Calculated properties

At the PBEsol level, a (100)-oriented Zr2PdSi2 surface [Immm] (slab thickness = 7.6 Å) shows an electronic DOS in a window of about ±0.2 eV centered on the Fermi energy of 0.812 states/eV per atom.
At the r2SCAN+D3(BJ)+SOC level, the (11-20) surface of YSc2N [R-3m] (9.7 Å film) shows a work function of 3.13 eV.
At the r2SCAN+SOC level, La2Cu2Ga [Immm] shows an electronic DOS in a window of about ±0.2 eV centered on the Fermi energy of 0.881 states/eV per atom.
According to SCAN+rVV10, Cu_Cd in Ag2CdSiS4 [Pmn2_1] (substitution level 1/4) (remark: doubtful: it includes the strain energy of another functional's geometry) has a ΔE_sub of 1.37 eV.
According to TASK, a sheet of BSe [R3m] (1 layer) (remark: doubtful) has an average electron effective mass of 0.25 m0.
Experiment gives V5S8 (C2/m) an ordered moment of 1.5 μB (for V, neutron diffraction). According to r²SCAN, V5S8 [C2/m] has an electronic DOS in a window of about ±0.4 eV centered on the Fermi energy of 0.496 states/eV per atom, a spin polarisation of the electronic states near the Fermi level of 17.54 % and a maximum site-projected spin moment of 1.701 Bohr magnetons.
According to optB88-vdW, a (10-10)-oriented In3Ga4Ge2 surface [P-62m] (slab thickness = 18.8 Å) (remark: doubtful: it includes the strain energy of another functional's geometry) has an E_surf of 0.49 J/m^2.
According to r2SCAN+D3(BJ)-ATM, Ge_i[0] in Y2Pt4Ge3Si [P-4m2] (supercell size: 30 atoms, reference: pure elements) (remark: doubtful: it includes the strain energy of another functional's geometry) has an energy of formation of 2.30 eV.
According to r²SCAN, Ti substituting for In (next to 3 As and 1 Sb) in InAl2As2Sb [Pm] (1 in 4) has a lattice parameter along the a axis of 7.236 angstrom, a lattice constant b of 4.203 angstrom, a lattice constant c of 10.40 angstrom, an avg. dopant–NN distance (4 neighbors) of 2.575 angstrom and a change in cell volume per atom of -1.340 %.
At the r²SCAN level, Cu21SiGe2 [Immm] shows an electronic DOS in a window of about ±0.4 eV centered on the Fermi energy of 0.271 states/eV per atom and a mixing energy relative to Cu7Si and Cu7Ge in the Fm-3m structure of -0.649 meV/atom.
At the PBEsol level, a (111) film of YbTl3 (thickness ≈ 8 Å, Pt substituted for the outermost Tl) (remark: doubtful) shows an electronic DOS in a window of about ±0.2 eV centered on the Fermi energy of 0.440 states/eV per atom.
According to r²SCAN, KTlO [C2/m] has a calculated Eg of 1.50 eV.
According to HISS, a (11-20)-oriented AsTe2 surface [P-3m1] (slab thickness = 14.5 Å) has a work function of 5.11 eV.
According to r²SCAN, RhAg8 [I4/mmm] has a cell volume per atom of 16.8 A^3/atom.
At the r2SCAN+rVV10 level, Fe2Co5Si [Pbam] shows a magnetic moment per atom of 1.65 μB per atom.
According to PBEsol, a (110)-oriented GdHg surface [Pm-3m] (slab thickness = 13.1 Å) has a magnetic moment per atom of 3.68 μB per atom.